Computed values

PET-OMAD-S+D3(BJ) (machine-learned potential) gives InGaTe2 (space group P-6m2) (-0.8% biaxial strain in the (0001) plane) an average volume per atom of 29.9 Å3/atom.

PBE predicts that rhombohedral Co3PdSi4 (space group R3, no. 146) (at a pressure of 4 GPa) has an average volume per atom of 11.5 Å3/atom.

SevenNet-0 (machine-learned potential) gives SrRu2SnO6 (space group Fm-3m) an average volume per atom of 12.5 Å3/atom.

Stillinger-Weber (force field) gives Cd2HgZnS4 (space group P3m1) an average volume per atom of 23.5 Å3/atom.

PET-MAD-S 1.6 (machine-learned potential) gives trigonal ordered HgSe0.5Te0.5 (space group P3m1, no. 156) an average volume per atom of 32.7 Å3/atom.

MACE-MPA-0 (machine-learned potential) gives HfZr3S8 (space group P-4m2) an average volume per atom of 20.9 Å3/atom.

PBE gives orthorhombic Dy3Ni2Cd9 (space group Immm, no. 71) an average volume per atom of 21.9 Å3/atom.

PET-OMat-S (machine-learned potential) predicts that trigonal BaMg2Bi2 (space group P-3m1, no. 164) (+1.2% strain applied along the [0001] axis) has an average volume per atom of 35.4 Å3/atom. In the lab, unstrained BaMg2Bi2 (P-3m1) shows a volume of 33.63 Å³/atom (diffraction).

r²SCAN gives triclinic Ga8SnGeO16 (space group P-1, no. 2) (under biaxial strain of -3% in the (010) plane) an average volume per atom of 11.0 Å3/atom.

PBEsol predicts that TlIn3Sb4 (space group P3m1) has an average volume per atom of 35.1 Å3/atom.

SCAN gives orthorhombic HfTiCSi (space group Pmn2_1, no. 31) (under biaxial strain of -2.4% in the (001) plane) an average volume per atom of 13.5 Å3/atom.

PET-OMat-S (machine-learned potential) predicts that Ta2ZnGe (space group Pmmm) has an average volume per atom of 16.5 Å3/atom.

LDA predicts that monoclinic Cr5Te8 (space group C2/m, no. 12) (under biaxial strain of +2% in the (001) plane) has an average volume per atom of 22.8 Å3/atom.

PBE predicts that MoNbN2 (space group P-6m2) has an average volume per atom of 10.4 Å3/atom.

r²SCAN predicts that hexagonal MnB2 (space group P6/mmm, no. 191) (under biaxial strain of -1.2% in the (11-20) plane) (remark: not the ground state; doubtful) has an average volume per atom of 7.8 Å3/atom. In experiments on unstrained MnB2 (P6/mmm), the volume is 7.92 Å³/atom (diffraction).

MACE-MPA-0 (machine-learned potential) gives B27 FeB (under biaxial strain of -1% in the (001) plane) an average volume per atom of 7.7 Å3/atom. In experiments on unstrained FeB (Pnma), the volume is 8.23 Å³/atom (300 K, diffraction).

GFN1-xTB (tight binding) predicts that tetragonal ordered In0.5Al0.5P (space group P-4m2, no. 115) (-1% strain applied along the [001] axis) has an average volume per atom of 23.7 Å3/atom.

MACE-MPA-0 (machine-learned potential) gives monoclinic Mn3Cd3O8 (space group C2/m, no. 12) an average volume per atom of 12.8 Å3/atom.

PBE+D3(BJ) predicts that tetragonal NaMgAs (space group P4/nmm, no. 129) has an average volume per atom of 22.3 Å3/atom. As measured, NaMgAs (P4/nmm) has a volume of 23.26 Å³/atom (diffraction).

PET-OMAD-S (machine-learned potential) gives Na (space group Im-3m) an average volume per atom of 36.2 Å3/atom. As measured, it has a volume of 39.49 Å³/atom (293 K, diffraction).

vdW-DF-C09 predicts that tetragonal NaScTi2O6 (space group P4/mmm, no. 123) has an average volume per atom of 11.0 Å3/atom.

LDA predicts that Mg6PAs3 (space group R-3m) has an average volume per atom of 22.1 Å3/atom.

PBE predicts that FeNi (space group R-3m) has an average volume per atom of 11.4 Å3/atom. Measurements on FeNi (P4/mmm) find a volume of 11.49 Å³/atom (diffraction).

rVV10 gives trigonal PbSi3C2Ge2 (space group P3m1, no. 156) an average volume per atom of 17.2 Å3/atom.

r²SCAN predicts that orthorhombic Ti2CN (space group Pmm2, no. 25) has an average volume per atom of 10.3 Å3/atom.

PET-OMat-S+D3(BJ) (machine-learned potential) gives trigonal ordered Hf0.5Ti0.5S2 (space group P-3m1, no. 164) an average volume per atom of 20.0 Å3/atom.

EDIP (force field) gives 14H-SiC (space group P3m1, no. 156) (under biaxial strain of +0.75% in the (10-10) plane) an average volume per atom of 10.5 Å3/atom. In the lab, unstrained SiC (P3m1) shows a volume of 10.35 Å³/atom (diffraction).

PET-MAD-S 1.6 (machine-learned potential) gives monoclinic RuNiGe2 (space group P2_1, no. 4) (under biaxial strain of +1.5% in the (010) plane) an average volume per atom of 13.6 Å3/atom.

PET-OMAD-S+D3(BJ) (machine-learned potential) predicts that orthorhombic KNbO3 (space group Amm2, no. 38) (+2% strain applied along the [100] axis) has an average volume per atom of 12.7 Å3/atom. In experiments on unstrained KNbO3 (Amm2), the volume is 12.94 Å³/atom (diffraction).

EAM (force field) gives tetragonal Fe2CoPd5 (space group P4/mmm, no. 123) (under biaxial strain of +1.5% in the (100) plane) an average volume per atom of 13.9 Å3/atom.

PBE+D3 gives rhombohedral InGa2AlSb4 (space group R3m, no. 160) (under biaxial strain of +2% in the (11-20) plane) an average volume per atom of 32.3 Å3/atom.

PBE+D3(BJ) gives orthorhombic AlB2N3 (space group Amm2, no. 38) an average volume per atom of 10.9 Å3/atom.